Simulation summary

compound & symmetry & case & method & remark & result & experimental value \\
\hline
hexagonal NaAuTe & P63/mmc, no. 194 & - & MACE-MPA-0 (machine-learned potential) & - & volume 28.0 Å^3/atom & volume = 25.54 Å³/atom (diffraction) \\
trigonal VPtS2Se2 & P3m1, no. 156 & - & rev-vdW-DF2 & - & net magnetization 0.19 μ_B/atom & - \\
rhombohedral Hf5C2N3 & R-3m, no. 166 & - & LAK & - & volume 12.1 Å^3/atom & - \\
InAlPSb & Pmm2 & - & PET-MAD-S 1.6 (machine-learned potential) & - & shear modulus (VRH average) 27.97 GPa; E_VRH 72.23 GPa; VRH Poisson's ratio 0.291; empirically predicted hardness HV 4.224 GPa; aggregate compressional wave velocity VP 4.598 km/s; S-wave velocity of the polycrystalline material 2.496 km/s & - \\
monoclinic SnSi3C2Ge2 & Pm, no. 6 & shear strain of +3.6% between the [001] and [010] directions & r²SCAN & doubtful: the k-mesh, or the interpolation on it, may be too coarse & N(E) within ~0.2 eV of EF 0.211 states/eV per atom & - \\
rhombohedral SrAg4As2 & R-3m, no. 166 & - & revPBE & - & volume 22.4 Å^3/atom & - \\
TiN & - & with the lattice vectors of ScN & r²SCAN & - & elastic constant C44 143.8 GPa; VRH Poisson's ratio 0.154; aggregate compressional wave velocity VP 7.735 km/s; S-wave velocity of the polycrystalline material 4.946 km/s; Debye temperature from elastic constants 717.8 K & unstrained TiN (Fm-3m): longitudinal speed of sound = 9.4 km/s (Brillouin scattering), transverse speed of sound = 5.72 km/s (Brillouin scattering), Debye temperature = 650 K; unstrained TiN (cubic, Fm-3m): C44 = 163 GPa, Poisson's ratio = 0.19 \\
monoclinic CdZn5S3Se3 & Cm, no. 8 & biaxial ε∥ = +3%, (100) plane & GLLB-SC & - & CBM effective mass 0.16 m_e & - \\
TiO2 & P3121 & +1% uniaxial strain along [11-20] & GFN1-xTB (tight binding) & - & strain energy per atom 0.245 meV atom⁻¹; uniaxial stress (tension positive) 0.458 GPa & - \\
HfNbS4 & - & sheet, -1% biaxial strain in its plane & PBEsol & - & average nearest-neighbor distance 2.471 angstrom; out-of-plane distance between the outermost atoms 3.044 angstrom; minimum first-shell coordination distance d_min of Nb 2.461 angstrom; longest Nb bond length in the first coordination shell 2.470 angstrom & - \\
rhombohedral CdMg4S4Te & R3m, no. 160 & biaxially strained by +2% in the (0001) plane, cell otherwise fixed & PBE & - & theoretical bandgap energy 0.71 eV & - \\
orthorhombic In2O2ClBr & Pmm2, no. 25 & shear strain of +0.75% between the [100] and [001] directions & PBE+D3(BJ) & - & lowest zone-center optical phonon frequency (negative if imaginary) 51.78 cm^-1; mean high-frequency relative permittivity 3.947 & - \\
monoclinic PtWTe4 & P2/m, no. 10 & - & PBE & doubtful: it includes the strain energy of another functional's geometry & formation energy from the elements -0.04 eV/atom & - \\
WMoTe4 & - & sheet & PBEsol & - & ionization potential 4.84 eV & - \\
CsNiCl3-type CsCdBr3 & - & +1% axial strain in the [0001] direction & PBE & - & theoretical direct band gap 2.947 eV & unstrained CsCdBr3 (P63/mmc): optical gap = 4.1 eV (experimental value quoted from earlier work) \\
rhombohedral Sn2GeSi & R3m, no. 160 & under 1 GPa pressure & r²SCAN & - & volume 27.5 Å^3/atom & - \\
orthorhombic Ca2CdGeO5 & Pmm2, no. 25 & - & MACE-MPA-0 (machine-learned potential) & - & volume 20.5 Å^3/atom & - \\
tetragonal W3MoO12 & P4, no. 75 & biaxial ε∥ = -1%, (001) plane & PBE & - & a 5.238 angstrom; theoretical density 6.223 g/cm3; average nearest-neighbor distance 1.820 angstrom; longest W bond length in the first coordination shell 1.907 angstrom; lattice strain perpendicular to the (001) planes 0.508 % & - \\
CdSe & Fm-3m & +3.6% uniaxial strain along [111] & PET-OMat-S (machine-learned potential) & - & lowest zone-center optical phonon frequency (negative if imaginary) 71.27 cm^-1 & - \\
orthorhombic MgCd4SSe4 & Imm2, no. 44 & - & PET-MAD-S 1.6+D3(BJ) (machine-learned potential) & - & volume 27.1 Å^3/atom & - \\
orthorhombic CoPtPdNi & Pmmm, no. 47 & - & vdW-DF-cx & - & formation energy from the elements 0.01 eV/atom & - \\
rhombohedral Ge5Se2Te3 & R-3m, no. 166 & - & WC & doubtful: the gap is so narrow that the bands may be inverted & CBM effective mass 0.09 m_e & - \\
TiSi & Cmmm & +1% biaxial strain in the (001) plane & WC & - & N(E) within ~0.2 eV of EF 0.584 states/eV per atom & - \\
trigonal Zn4S3O & P3m1, no. 156 & biaxial ε∥ = -2%, (0001) plane & PBEsol & - & volume 16.8 Å^3/atom & - \\